In2AlNSb2 (P3m1) was studied in r2SCAN, where its theoretical density equals 5.481 g/cm³, its average nearest-neighbour interatomic distance equals 2.380 Å, its unit-cell edge length a equals 4.168 Å, its lattice parameter c equals 10.35 Å and its mean N-site bond distance (CN = 4) equals 2.307 Å.
SrSF6 (#12) was studied in PBEsol, where its theoretical density equals 2.792 g/cm³, its average nearest-neighbour interatomic distance equals 1.920 Å, its unit-cell edge length a equals 9.791 Å, its b lattice parameter equals 5.994 Å, its lattice parameter c equals 5.746 Å and its ∠(a, c) of the conventional cell equals 124.5 °.
AlZr4InC2 (#187) was studied in r2SCAN, where its theoretical density equals 6.153 g/cm³, its average nearest-neighbour interatomic distance equals 2.502 Å, its unit-cell edge length a equals 3.341 Å, its lattice parameter c equals 14.82 Å and its mean Al-site bond distance (CN = 12) equals 3.199 Å.
HfNbF6 (#225) was studied in r2SCAN, where its theoretical density equals 4.465 g/cm³, its average nearest-neighbour interatomic distance equals 2.037 Å, its unit-cell edge length a equals 8.307 Å and its mean Hf-site bond distance (CN = 6) equals 2.024 Å.
Within r2SCAN, BaMgSe2 (#123) is found to have a theoretical density of 4.410 g/cm³, an average nearest-neighbour interatomic distance of 3.103 Å, an average distance from Mg to its 6 nearest neighbors of 3.110 Å and an average distance from Ba to its 6 nearest neighbors of 3.110 Å.
Within r2SCAN, In2Ga2AsP3 (#6) is found to have a theoretical density of 4.741 g/cm³, an average nearest-neighbour interatomic distance of 2.422 Å, a unit-cell edge length a of 6.645 Å, a b lattice parameter of 4.034 Å, a lattice parameter c of 7.016 Å and a ∠(a, c) of the conventional cell of 90.10 °.
PbBr2 (Fm-3m) was studied in r2SCAN, where its theoretical density equals 6.094 g/cm³, its average nearest-neighbour interatomic distance equals 3.191 Å, its unit-cell edge length a equals 7.368 Å and its mean Pb-site bond distance (CN = 8) equals 3.191 Å. When PbBr2 (Pnma) is measured, the density is 6.66 g/cm³ (given as specific gravity).
Within HSE06, NaTe (#12) is found to have a theoretical density of 4.065 g/cm³, an average nearest-neighbour interatomic distance of 2.991 Å, a unit-cell edge length a of 6.619 Å, a b lattice parameter of 6.380 Å, a lattice parameter c of 6.501 Å and a ∠(a, c) of the conventional cell of 116.3 °.
Within r2SCAN, NaLaBi2O6 (#146) is found to have a theoretical density of 7.280 g/cm³, an average nearest-neighbour interatomic distance of 2.203 Å, a unit-cell edge length a of 5.948 Å, a lattice parameter c of 15.09 Å and a mean La-site bond distance (CN = 6) of 2.481 Å.
Within r2SCAN, Sn2Si (#74) is found to have a theoretical density of 4.992 g/cm³, an average nearest-neighbour interatomic distance of 2.563 Å, a unit-cell edge length a of 4.326 Å, a b lattice parameter of 13.15 Å, a lattice parameter c of 6.210 Å and a mean Sn-site bond distance (CN = 4) of 2.754 Å.
Within r2SCAN, AlHfNbO6 (#163) is found to have a theoretical density of 6.714 g/cm³, an average nearest-neighbour interatomic distance of 1.992 Å, a unit-cell edge length a of 5.136 Å, a lattice parameter c of 8.539 Å and a mean Al-site bond distance (CN = 6) of 1.980 Å.
Within r2SCAN, NbRhPb (F-43m) is found to have a theoretical density of 10.95 g/cm³, an average nearest-neighbour interatomic distance of 2.708 Å, a unit-cell edge length a of 6.253 Å and a mean Pb-site bond distance (CN = 4) of 2.708 Å.
HfSnO4 (#13) was studied in r2SCAN, where its theoretical density equals 7.251 g/cm³, its average nearest-neighbour interatomic distance equals 2.046 Å, its unit-cell edge length a equals 5.633 Å, its b lattice parameter equals 5.631 Å, its lattice parameter c equals 5.948 Å and its ∠(a, c) of the conventional cell equals 118.7 °.
Na2Cu2HfTe4 (#12) was studied in r2SCAN, where its theoretical density equals 6.182 g/cm³, its average nearest-neighbour interatomic distance equals 2.781 Å, its unit-cell edge length a equals 15.33 Å, its b lattice parameter equals 4.119 Å, its lattice parameter c equals 7.994 Å and its ∠(a, c) of the conventional cell equals 113.4 °.
Ti2Pt2GePb (#160) was studied in r2SCAN, where its theoretical density equals 11.07 g/cm³, its average nearest-neighbour interatomic distance equals 2.578 Å, its unit-cell edge length a equals 4.305 Å, its lattice parameter c equals 21.48 Å and its mean Pb-site bond distance (CN = 4) equals 2.722 Å.
Within HSE06, In5GaP4As2 (#1) is found to have a theoretical density of 4.957 g/cm³, an average nearest-neighbour interatomic distance of 2.503 Å, a unit-cell edge length a of 5.895 Å, a b lattice parameter of 5.897 Å, a lattice parameter c of 9.318 Å and an average distance from Ga to its 4 nearest neighbors of 2.424 Å.
CaN2 (I4/mmm) was studied in r2SCAN, where its theoretical density equals 2.959 g/cm³, its average nearest-neighbour interatomic distance equals 1.621 Å, its unit-cell edge length a equals 3.578 Å, its lattice parameter c equals 5.968 Å and its mean Ca-site bond distance (CN = 10) equals 2.557 Å. When it is measured, a = 3.575, c = 5.984 Å (298 K, powder X-ray diffraction).
Tl4H4Te3Se (#1) was studied in HSE06+D3, where its theoretical density equals 6.021 g/cm³, its average nearest-neighbour interatomic distance equals 2.127 Å, its unit-cell edge length a equals 4.379 Å, its b lattice parameter equals 7.553 Å, its lattice parameter c equals 11.48 Å and its average distance from Se to its 9 nearest neighbors equals 3.283 Å.
RbLiSe (#129) was studied in PBEsol, where its theoretical density equals 3.660 g/cm³, its average nearest-neighbour interatomic distance equals 2.907 Å, its unit-cell edge length a equals 4.570 Å, its lattice parameter c equals 7.444 Å and its mean Rb-site bond distance (CN = 9) equals 3.435 Å.
SiGe (#44) was studied in r2SCAN, where its theoretical density equals 3.917 g/cm³, its average nearest-neighbour interatomic distance equals 2.377 Å, its unit-cell edge length a equals 3.925 Å, its b lattice parameter equals 11.76 Å, its lattice parameter c equals 5.547 Å and its mean Si-site bond distance (CN = 4) equals 2.385 Å.
Tl2WO4 (I-42m) was studied in HSE06, where its theoretical density equals 5.572 g/cm³, its average nearest-neighbour interatomic distance equals 2.061 Å, its unit-cell edge length a equals 6.531 Å and its mean Tl-site bond distance (CN = 4) equals 2.773 Å. In the lab, Tl2WO4 (hexagonal) shows a density of 7.854 g/cm³.
Within r2SCAN, TiIrAs (P-62m) is found to have a theoretical density of 11.45 g/cm³, an average nearest-neighbour interatomic distance of 2.508 Å, a unit-cell edge length a of 6.429 Å, a lattice parameter c of 3.828 Å and a mean Ir-site bond distance (CN = 4) of 2.477 Å.
calcium pyrotantalate (Ca2Ta2O7) (#12) was studied in r2SCAN, where its theoretical density equals 5.220 g/cm³, its unit-cell edge length a equals 6.709 Å, its lattice parameter c equals 5.513 Å, its ∠(a, c) of the conventional cell equals 100.7 ° and its average distance from Ta to its 4 nearest neighbors equals 1.880 Å.
Zn2ScIn3O8 (#166) was studied in HSE06, where its theoretical density equals 6.146 g/cm³, its average nearest-neighbour interatomic distance equals 2.066 Å, its unit-cell edge length a equals 6.296 Å, its lattice parameter c equals 15.30 Å and its mean In-site bond distance (CN = 6) equals 2.171 Å.
Zr4Ag3In (#123) was studied in PBEsol, where its theoretical density equals 8.541 g/cm³, its average nearest-neighbour interatomic distance equals 3.000 Å, its unit-cell edge length a equals 4.256 Å, its lattice parameter c equals 8.622 Å and its mean Ag-site bond distance (CN = 12) equals 3.016 Å.
Mg2PbHgTe4 (#156) was studied in HSE06, where its theoretical density equals 5.385 g/cm³, its average nearest-neighbour interatomic distance equals 2.852 Å, its unit-cell edge length a equals 4.630 Å, its lattice parameter c equals 16.06 Å and its mean Pb-site bond distance (CN = 4) equals 3.150 Å.
Ni3InSn2 (#155) was studied in r2SCAN, where its theoretical density equals 8.558 g/cm³, its average nearest-neighbour interatomic distance equals 2.551 Å, its unit-cell edge length a equals 6.846 Å, its lattice parameter c equals 15.16 Å, its average distance from Sn to its 6 nearest neighbors equals 2.600 Å and its average distance from In to its 6 nearest neighbors equals 2.626 Å.
cadmium carbodiimide (CdCN2) (#122) was studied in PBEsol, where its theoretical density equals 3.807 g/cm³, its average nearest-neighbour interatomic distance equals 1.468 Å, its unit-cell edge length a equals 9.714 Å, its lattice parameter c equals 5.637 Å and its mean Cd-site bond distance (CN = 4) equals 2.201 Å.
AlGa4Sb2As3 (#8) was studied in r2SCAN, where its theoretical density equals 5.120 g/cm³, its average nearest-neighbour interatomic distance equals 2.493 Å, its unit-cell edge length a equals 13.74 Å, its b lattice parameter equals 4.147 Å, its lattice parameter c equals 10.14 Å and its ∠(a, c) of the conventional cell equals 119.6 °.
Within r2SCAN, MgCdZn2O4 (#121) is found to have a theoretical density of 5.386 g/cm³, an average nearest-neighbour interatomic distance of 1.994 Å, a unit-cell edge length a of 4.715 Å, a lattice parameter c of 9.192 Å and a mean O-site bond distance (CN = 4) of 2.029 Å.
Within r2SCAN, Hg3Cd5S8 (#160) is found to have a theoretical density of 5.752 g/cm³, an average nearest-neighbour interatomic distance of 2.550 Å, a unit-cell edge length a of 4.173 Å, a lattice parameter c of 81.58 Å and a mean Hg-site bond distance (CN = 4) of 2.564 Å.
Within HSE06, Ga4Te5Se (P1) is found to have a theoretical density of 5.287 g/cm³, an average nearest-neighbour interatomic distance of 2.541 Å, a unit-cell edge length a of 7.197 Å, a b lattice parameter of 7.228 Å, a lattice parameter c of 7.250 Å and an average distance from Se to its 2 nearest neighbors of 2.368 Å.